{"formula": "TiPt₂S₃Se₃", "sg": "P3m1, trigonal", "case": "-0.8% (0001) biaxial strain", "xc": "HSE06+D3", "calculated band gap [eV]": 0.7}
{"formula": "In3GaTeSe3", "sg": "Pm", "case": "Pm order with 33% unlike pairs", "xc": "HSE06+D3(BJ)", "calculated band gap [eV]": 0.7}
{"formula": "MnPt₂Al₄", "sg": "R3̄m, rhombohedral", "xc": "GGA-PBEsol", "calculated band gap [eV]": 0.0}
{"formula": "Ru₂NiSn", "sg": "P4/mmm, tetragonal", "xc": "HISS", "calculated band gap [eV]": 0.0}
{"formula": "V₅Te₂", "sg": "I4/mmm, tetragonal", "xc": "rev-vdW-DF2", "calculated band gap [eV]": 0.0}
{"formula": "Sr4Ni3PdIn4", "sg": "Pm", "case": "+2% biaxial strain in the (010) plane", "xc": "r²SCAN", "calculated band gap [eV]": 0.0}
{"formula": "CdZnTe2", "sg": "R3m", "xc": "GW (G0W0 from PBE)", "calculated band gap [eV]": 1.6}
{"formula": "BaLaAgSe₃", "sg": "P2₁/m, monoclinic", "xc": "r²SCAN", "calculated band gap [eV]": 1.5}
{"formula": "TaNbGaC", "sg": "Pm, monoclinic", "xc": "MS2", "calculated band gap [eV]": 0.0}
{"formula": "Ca2AuO2Cl", "sg": "R-3m", "case": "+2% biaxial strain in the (0001) plane", "xc": "HSE06", "remark": "doubtful: the k-points may have missed a band edge, or a crossing of bands", "calculated band gap [eV]": 4.1}
{"formula": "V2MoNi", "sg": "P4/mmm", "case": "at 3 GPa", "xc": "HSE12s", "calculated band gap [eV]": 0.0}
{"formula": "La2NiPtO6", "sg": "C2/m", "case": "spins 120° spiral", "xc": "GGA-PBEsol", "calculated band gap [eV]": 0.7}
{"formula": "Rb2Li2ZrS4", "sg": "P2", "case": "C222 order with 100% unlike pairs", "xc": "r²SCAN", "calculated band gap [eV]": 3.4}
{"formula": "Cd4S2SeTe", "sg": "P-4m2", "xc": "revTPSS", "calculated band gap [eV]": 0.7}
{"formula": "Ca2FeNi3P4", "sg": "P-4m2", "xc": "HSE06", "remark": "not the ground state; doubtful: the cell isn't fully relaxed", "calculated band gap [eV]": 0.0}
{"formula": "B₈P₆SbAs", "sg": "Amm2, orthorhombic", "case": "ε_[001] = -3.6%, uniaxial", "xc": "TM", "calculated band gap [eV]": 0.5}
{"formula": "Pb4Ga4GeS12", "sg": "P-421c", "case": "+2.4% biaxial strain in the (001) plane", "xc": "r²SCAN", "calculated band gap [eV]": 2.8, "observed": "unstrained Pb4Ga4GeS12 (tetragonal, P-421c): band gap 2.35 eV (approximate)"}
{"formula": "TaWIr3Co3", "sg": "Amm2", "xc": "v2-sregTM", "calculated band gap [eV]": 0.0}
{"formula": "C₆H₅BrN₂", "sg": "P1̄, triclinic", "case": "at a pressure of 1 GPa", "xc": "HSE06+D3", "calculated band gap [eV]": 3.1}
{"formula": "OsTe₂Br₁₂", "sg": "C2/m, monoclinic", "xc": "r²SCAN", "calculated band gap [eV]": 0.2}
{"formula": "Cr₄PdAlS₈", "sg": "F4̄3m, cubic", "case": "up-up-down-down spin configuration", "xc": "HSE06", "calculated band gap [eV]": 0.0}
{"formula": "Sn₂Cd₂SeTe₃", "sg": "I4/mmm, tetragonal", "xc": "HSE06", "calculated band gap [eV]": 0.0}
{"formula": "Mg3Cd3S4Se2", "sg": "P3m1", "xc": "HSE06", "calculated band gap [eV]": 2.4}
{"formula": "Ni10HgAu", "sg": "C2/m", "case": "+4.5% shear strain between [010] and [100]", "xc": "HSE06", "calculated band gap [eV]": 0.0}
{"formula": "TaRh₃Co₃Al", "sg": "Amm2, orthorhombic", "case": "under +1.5% shear between [001] and [010]", "xc": "TM", "calculated band gap [eV]": 0.0}
{"formula": "Mg₅B₃O₉F", "sg": "Cm, monoclinic", "xc": "HSE06", "calculated band gap [eV]": 6.2}
{"formula": "Cu2ZnSnS4", "sg": "Ama2", "case": "+1.6% uniaxial strain along [100]", "xc": "GGA-PBEsol", "calculated band gap [eV]": 0.0}
{"formula": "ZrSn", "sg": "Cmcm, orthorhombic", "xc": "GGA-PBEsol", "calculated band gap [eV]": 0.0}
{"formula": "lead hafnate", "sg": "Ima2, orthorhombic", "case": "under +4.5% shear between [001] and [010]", "xc": "HSE06", "calculated band gap [eV]": 3.1, "observed": "unstrained PbHfO3 (perovskite, Pbam): band gap 3.4 eV (optical measurement)"}
{"formula": "InAl₄P₄As", "sg": "R3m, rhombohedral", "case": "constrained to the GaAl₄P₄As lattice", "xc": "HSE06", "calculated band gap [eV]": 1.8}
{"formula": "Li₂SnGeSe₄", "sg": "I4̄2m, tetragonal", "xc": "HSE06", "calculated band gap [eV]": 2.0}
{"formula": "Li₂TlAsS₄", "sg": "I4̄2m, tetragonal", "case": "+1.5% (100) biaxial strain", "xc": "r²SCAN", "calculated band gap [eV]": 1.7}